Al7P2As5 (R3m), -1% biaxial strain in the (0001) plane / DFT-LDA / calculated direct gap Eg,dir: 1.890 eV
ordered AgIn0.5Ga0.5Te2 (Fmm2), +3.6% [010] uniaxial strain / r2SCAN+D4 (remark: doubtful: the gap is so narrow that the bands may be crossed or inverted) / calculated direct gap Eg,dir: 0.033 eV; vs measured: AgIn0.5Ga0.5Te2 (alloy, I-42d): band gap = 1.12 eV (film, 295 K, optical absorption edge)
PbAl2HfO6 (R32) / r2SCAN meta-GGA / calculated direct gap Eg,dir: 3.615 eV
SnS2 (Fd-3m) / DFT-LDA / calculated direct gap Eg,dir: 0.982 eV; vs measured: SnS2 (CdI2 type, P-3m1): smallest direct gap = 2.88 eV (single crystal, forbidden direct transitions, optical absorption)
Pb2SeTe (P4mm), -0.5% uniaxial strain along [001] / DFT-LDA (remark: doubtful: the k-points may have missed a band edge, or a crossing of bands) / calculated direct gap Eg,dir: 0.362 eV; vs measured: unstrained PbSe0.5Te0.5 (alloy, Fm-3m): band gap = 0.3 eV (300 K, optical gap)
Ge4SSe2Te (Pm), +1.5% uniaxial strain along [100] / SCAN / calculated direct gap Eg,dir: 1.015 eV
ordered In0.125Ga0.875Se (P3m1), -3% biaxial strain parallel to (0001) / HSE06@PBE / calculated direct gap Eg,dir: 2.064 eV
ordered AgTa0.5Nb0.5O3 (R-3), -1% [0001] uniaxial strain / HSE06@PBE / calculated direct gap Eg,dir: 3.543 eV
ordered Cd0.4Zn0.6S0.6Se0.4 (R3m), +1.5% [0001] uniaxial strain / AM05+U / calculated direct gap Eg,dir: 1.362 eV
InGaAs2 (P3m1) / HSE06 hybrid DFT / calculated direct gap Eg,dir: 0.221 eV; vs measured: Ga0.5In0.5As (alloy, F-43m): band gap = 0.72 eV (polycrystal, 300 K, direct, n = 5e16 to 2.5e18 cm-3, photoconductivity)
Hf2Si3C5 (P3m1), (11-20)-plane biaxial strain: +3%, cell clamped out of plane / GLLB-SC / calculated direct gap Eg,dir: 2.120 eV
ordered Sn0.5Ge0.5O2 (I41md), +3% biaxial strain parallel to (001) / PBE0 / calculated direct gap Eg,dir: 3.403 eV
AsCl3 (P212121), -3% uniaxial deformation along [001], cell otherwise fixed / HSE06@PBE / calculated direct gap Eg,dir: 5.247 eV
AcN (P63mc) / r2SCAN meta-GGA / calculated direct gap Eg,dir: 0.997 eV
AgLi2CuS2 (P-6m2), at 4 GPa / HSEsol / calculated direct gap Eg,dir: 1.303 eV
Bi2O2Se (I4/mmm), +1.6% biaxial strain parallel to (001) / HSE06@PBE / calculated direct gap Eg,dir: 2.025 eV
ordered In0.5Al0.5P (P-4m2), +1% biaxial strain parallel to (001) / DFT (PBE) / calculated direct gap Eg,dir: 1.538 eV; vs measured: In0.5Al0.5P (zincblende random alloy, F-43m): smallest direct gap = 2.6 eV (film, low-temperature optical absorption)
Si3CO8 (C2/m), at 8 gigapascals / HSE06@PBE / calculated direct gap Eg,dir: 5.148 eV
ordered In0.5Ga0.5S (P63mc), +3% biaxial strain parallel to (0001) / r2SCAN+D3(BJ) / calculated direct gap Eg,dir: 0.900 eV
BaS2 (C2/c), +3% biaxial strain in the (001) plane, other dimensions held / r2SCAN meta-GGA / calculated direct gap Eg,dir: 1.984 eV
half-Heusler VFeSb / GW (G0W0@PBE) / calculated direct gap Eg,dir: 0.964 eV
ordered AlP0.5As0.5 (Pmn21), -0.8% biaxial strain parallel to (001) / DFT (PBEsol) / calculated direct gap Eg,dir: 1.589 eV
β-ZrNCl, -1.5% biaxial strain parallel to (0001) / HSE06 hybrid DFT / calculated direct gap Eg,dir: 3.351 eV; vs measured: unstrained ZrNCl (R-3m): smallest direct gap = 3.4 eV (at an unstated temperature, by optical absorption)
SnWO5 (Pm) / r2SCAN meta-GGA / calculated direct gap Eg,dir: 1.396 eV